Simulation summary

Calculations on GaAl2N3 [#8] (+3.6% biaxial strain parallel to (001)) with PBE0+D4 yield a calculated bandgap of 4.64 eV. Measurements on GaAl2N3 (alloy, P63mc) find a band gap of 4.87 eV (film, optical transmittance and reflectance).
With DFT (PBEsol), we obtain for Cd2Zn2SeSTe2 [#156] a calculated lowest direct band-gap energy E_dir of 0.623 eV.
With DFT (PBEsol), we obtain for CdMnTe2 [#122] (remark: not the ground state) a net magnetic moment μ of 1.25 μB/atom.
With PET-OMat-S (machine-learned potential), we obtain for PdP2 (palladium diphosphide) [#15] (+1.5% biaxial strain parallel to (001)) an energy difference ΔE with respect to the unstrained lattice of 4.436 meV per atom and an average in-plane stress (tensile positive) of 2.731 GPa.
With DFT (PBE), we obtain for YNi4P2 [#136] a heat of formation of -0.84 eV/atom.
With DFT-LDA, we obtain for LaAlSi [#109] (+2.4% biaxial strain parallel to (001)) an average volume per atom of 22.6 Å³/atom.
Calculations on ZrLi [#129] with DFT (r2SCAN) yield a density of states within about 0.2 eV of the Fermi energy of 0.604 states/eV per atom and an avg. Fermi velocity v_F of 2.977 10⁵ m/s.
Calculations on AuAg3In2 [P-6m2] (on the lattice of AuCu3In2) with revPBE yield a density of states within about 0.2 eV of the Fermi energy of 0.179 states/eV per atom.
Calculations on B20 cobalt monogermanide [#198] with DFT (r2SCAN) yield an a of 4.579 Å, a crystal density of 9.104 g/cm^3, an average nearest-neighbor distance of 2.356 Å, a d_min(Co–first shell) of 2.356 Å and a distance from cobalt to the furthest atom in its first coordination sphere of 2.808 Å. Experimentally, it has a = 4.64 Å (295 K, powder X-ray diffraction). Experimentally, CoGe (Ni3Sn4 type, C2/m) has a density of 8.24 g/cm³ (pycnometric).
Calculations on MgAg2Sc [#225] with vdW-DF-C09 yield a softest optical mode frequency at q = 0 (negative if unstable) of 95.93 cm⁻¹.
Calculations on AlB2N2P [#44] with DFT (PBEsol) yield a calculated bandgap of 0.00 eV.
Calculations on LiGePO5 [Pnma] with CHGNet 0.3.0 (machine-learned potential) yield a softest optical mode frequency at q = 0 (negative if unstable) of 59.79 cm⁻¹.
Calculations on Li3Ag3SbAs [#156] with DFT (PBEsol) yield a crystal density of 6.111 g/cm^3, an average nearest-neighbor distance of 2.637 Å, an a of 4.569 Å, a c-axis lattice parameter of 8.134 Å and an average of the 11 shortest interatomic distances from the Sb site of 2.890 Å.
With DFT (r2SCAN), we obtain for RbAgF3 [#221] (+1% [111] uniaxial strain, lateral dimensions fixed) a softest optical mode frequency at q = 0 (negative if unstable) of 73.27 cm⁻¹.
With DFT (PBEsol), we obtain for a sheet of CdSe (cadmium selenide) a heat of formation of -0.36 eV/atom.
With DFT (PBE), we obtain for Cs2BiSbO4 [#5] (remark: doubtful) a hole effective mass m_h* harmonically averaged over directions of 3.400 m₀.
Calculations on Sr2MnFeO6 [#123] (+1.6% biaxial strain parallel to (100)) with PW91 yield a net magnetic moment μ of 0.71 μB/atom.
Calculations on HfTa3C4 [Pm-3m] with AM05 yield a heat of formation of -0.79 eV/atom.
With AM05, we obtain for A15 triniobium aluminide [#223] (+1% biaxial strain parallel to (110)) a density of states within about 0.2 eV of the Fermi energy of 1.374 states/eV per atom and an average in-plane stress (tensile positive) of 0.883 GPa.
Calculations on PdAg7 [#25] with DFT (PBEsol) yield a heat of formation of -0.02 eV/atom.
With DFT (PBEsol), we obtain for PbZn4Se3Te2 [#160] a crystal density of 5.931 g/cm^3, an average nearest-neighbor distance of 2.551 Å, an a of 4.096 Å, a c-axis lattice parameter of 55.55 Å and an average of the 4 shortest interatomic distances from the Pb site of 3.097 Å.
Calculations on Tc2N [#194] with LAK yield a density of states within about 0.2 eV of the Fermi energy of 0.488 states/eV per atom.
Calculations on Ba3TiO5 [#140] (+0.5% biaxial strain parallel to (110)) with DFT (PBE) (remark: doubtful) yield an electron effective mass of 1.45 m₀.
Calculations on Zn2SSe [#156] (+3% [11-20] uniaxial strain) with Stillinger-Weber (force field) yield an average volume per atom of 21.6 Å³/atom.